First-principles data

orthorhombic scandium oxide [Pbca] | HSE06 | volume 11 Å³/atom; vs observed: Sc2O3 (Ia-3): volume = 11.96 Å³/atom (diffraction)
tetragonal ZnLuAlTe₄ [I-4] | LDA | volume 32 Å³/atom
monoclinic C₂H₄O₂SSe [Pc] | rVV10 | volume 12 Å³/atom; vs observed: volume = 11.87 Å³/atom (173 K, diffraction)
tetragonal Ir₃Ni [P4/mmm] | MS-B86bl | volume 13 Å³/atom
rhombohedral LiMgPt₃Si [R3m] | PBEsol | volume 16 Å³/atom
tetragonal PuNi₂Si₂ [I4/mmm] | LDA | volume 14 Å³/atom
Au6CuAl2 [C2/m], +3.6% biaxial strain in the (001) plane | EAM (force field) | volume 17 Å³/atom
rhombohedral Fe₆C₃N₂ [R-3m] | MACE-MPA-0 (machine-learned potential) (remark: doubtful: it relaxed to a cell whose proportions differ from the given one's by over 8%) | volume 9 Å³/atom
Ta3Cr2 [I4/mmm], +2.4% biaxial strain in the (001) plane | PET-OMat-S (machine-learned potential) | volume 16 Å³/atom
SrP3 [C2/m] | WC | volume 21 Å³/atom
rhombohedral Ba₂PtNi₃ [R-3m], +2% strain applied along the [0001] axis | r2SCAN | volume 19 Å³/atom
monoclinic ordered TiSi₀.₅Ge₀.₅ [C2/m], -0.5% (100) biaxial strain | r2SCAN | volume 15 Å³/atom